Q: What does PET-OMat-S (machine-learned potential) give for Ta3Ge4Si2 [C2, no. 5]?
A: The bulk modulus K is 160 GPa.

Q: What does MACE-MPA-0 (machine-learned potential) give for Ce2SiGe [Pmn21]?
A: The bulk modulus K is 62 GPa.

Q: What does r²SCAN+rVV10 give for Sn [I4/mmm, no. 139]?
A: The bulk modulus K is 41 GPa.
As measured, Sn (tetragonal, I41/amd) has a bulk modulus of 55.4 GPa (298 K).

Task: estimate the PBE result for D03-ordered CoFe3.
Answer: bulk modulus K 190 GPa

Q: What does r2SCAN give for GaAlInSc3N6 [Cm, no. 8]?
A: The bulk modulus K is 215 GPa.

Q: What does PBEsol give for Al6As2PSb3 [Cm, no. 8]?
A: The bulk modulus K is 62 GPa.

Q: What does PET-MAD-S 1.6+D3(BJ) (machine-learned potential) give for SnZrZn4SiGeN8 [P1, no. 1]?
A: The bulk modulus K is 168 GPa.

Task: estimate the SevenNet-0 (machine-learned potential) result for VTiGe4 [F222, no. 22].
Answer: bulk modulus K 127 GPa

Task: estimate the MACE-MPA-0+D3(BJ) (machine-learned potential) result for ordered Hf0.5Zr0.5GeO4 [I-4m2, no. 119].
Answer: bulk modulus K 204 GPa

Task: estimate the PBEsol result for Zn5Se3Te2 [Imm2].
Answer: bulk modulus K 58 GPa

Task: estimate the PBE result for ordered Sr0.5Ca0.5SnO3 [Fm-3m, no. 225].
Answer: bulk modulus K 145 GPa

Q: What does PET-OMat-S (machine-learned potential) give for TaNbN2 [Pmc21]?
A: The bulk modulus K is 214 GPa.

Q: What does PET-OMAD-S (machine-learned potential) give for Nb6C5N [P-31m, no. 162]?
A: The bulk modulus K is 287 GPa.

Task: estimate the PET-MAD-S 1.6 (machine-learned potential) result for Al4B2P5N [P1, no. 1].
Answer: bulk modulus K 110 GPa

Q: What does PBE give for Zn3Hg3TeS2Se3 [P31m, no. 157]?
A: The bulk modulus K is 48 GPa.

Q: What does MACE-MPA-0 (machine-learned potential) give for FeCoNi [C2/m]?
A: The bulk modulus K is 167 GPa.
Measurements on FeCoNi (alloy, Fm-3m) find a bulk modulus of 177 GPa (from single-crystal sound velocities).

Task: estimate the PET-OMat-S (machine-learned potential) result for ordered Ga0.5Al0.5P0.5Sb0.5 [P3m1, no. 156].
Answer: bulk modulus K 58 GPa

Q: What does PET-MAD-S 1.6 (machine-learned potential) give for Nb4Ta2N3 [C2/m, no. 12]?
A: The bulk modulus K is 224 GPa.

Q: What does SevenNet-l3i5 (machine-learned potential) give for ZnHg5Se3Te3 [Cm, no. 8]?
A: The bulk modulus K is 38 GPa.

Task: estimate the PET-MAD-S 1.6 (machine-learned potential) result for AlGa5P3As3 [Pm, no. 6].
Answer: bulk modulus K 71 GPa

Q: What does GFN1-xTB (tight binding) give for ordered AlAs0.75P0.25 [Cm, no. 8]?
A: The bulk modulus K is 68 GPa.

Q: What does PBEsol give for ordered Mg0.75Zn0.25Se [R-3m, no. 166]?
A: The bulk modulus K is 69 GPa.

Task: estimate the PET-MAD-S 1.6 (machine-learned potential) result for ordered Al0.25Ga0.75P [P-43m, no. 215].
Answer: bulk modulus K 79 GPa

Q: What does MACE-MPA-0 (machine-learned potential) give for CdZn5S3Se3 [P3m1]?
A: The bulk modulus K is 57 GPa.